Computed values

Task: estimate the r2SCAN+U result for CaCoO12P3Zr (R3c).
Answer: formation energy -2.73 eV/atom

In the lab, YTaO4 (P2/c) shows a formation enthalpy of -2067 kJ/mol (M' monoclinic, powder, 298 K, oxide melt solution calorimetry with literature oxide enthalpies).
Q: What does r²SCAN give for M'-yttrium tantalate (P2/c)?
A: The formation energy is -3.57 eV/atom.